Crystal	Space group	System	lab value	Method	Remark	ω$_{max}$(Γ) [cm^-1]
AlGaScN$_3$	Imm2, #44	biaxial ε$_∥$ = -1%, (001) plane	-	PBE	without LO-TO splitting	625
zinc blende MgSe	-	-	-	PBEsol	without LO-TO splitting	271
PtRu$_5$	P$\bar{6}$m2, #187	-	-	MACE-MPA-0 (machine-learned potential)	without LO-TO splitting	221
ordered Si$_{0.5}$Ge$_{0.5}$	P$\bar{6}$m2, #187	under uniaxial strain of +2% in the [11$\bar{2}$0] direction	Si0.5Ge0.5 (diamond-type random alloy, Fd-3m): highest zone-centre phonon 490 cm⁻¹ (film, 300 K, Raman scattering)	PET-OMat-S (machine-learned potential)	without LO-TO splitting	447
BaZrAu4Al4	P4mm	-	-	MACE-MPA-0 (machine-learned potential)	without LO-TO splitting	371
rutile TiO$_2$	-	biaxial ε$_∥$ = +2.25%, (001) plane	unstrained TiO2 (rutile, P42/mnm): highest zone-centre phonon 826 cm⁻¹ (B2g, highest Raman-active mode)	GFN1-xTB (tight binding)	without LO-TO splitting	627
NaCuSe	P4/nmm	+2.4% uniaxial strain along [110]	-	RPBE	without LO-TO splitting	188
RuMoV$_2$	Fm$\bar{3}$m, #225	P = 4.5 GPa	-	PBEsol	without LO-TO splitting	258
VNbN$_2$	P3m1, #156	-	-	PET-OMat-S (machine-learned potential)	without LO-TO splitting	571
ordered Sn$_{0.5}$Ge$_{0.25}$Si$_{0.25}$	P$\bar{4}$m2, #115	P = 1.5 GPa	-	PBE+D3	without LO-TO splitting	328
NbZr$_3$N$_4$	Cmmm, #65	[001], [010] shear strain component = +1.12%	-	PET-MAD-S 1.6 (machine-learned potential)	without LO-TO splitting	505
NiMn	P$\bar{6}$m2, #187	-	-	PBEsol	not the ground state; doubtful; without LO-TO splitting	309
ordered W$_{0.5}$Mo$_{0.5}$O$_3$	P4/mmm, #123	-	-	PET-OMat-S (machine-learned potential)	without LO-TO splitting	910
In$_5$NAs$_4$	I$\bar{4}$m2, #119	-	-	vdW-DF	without LO-TO splitting	338
1T-HfSe2	P-3m1	+1.6% biaxial strain in the (0001) plane	-	PBE+D3(BJ)	without LO-TO splitting	211
wurtzite InN	P6$_3$mc, #186	(0001)-plane biaxial strain: +1.5%, cell clamped out of plane	InN (F-43m): highest zone-centre phonon 457 cm⁻¹ (film, Raman scattering)	GFN1-xTB (tight binding)	without LO-TO splitting	418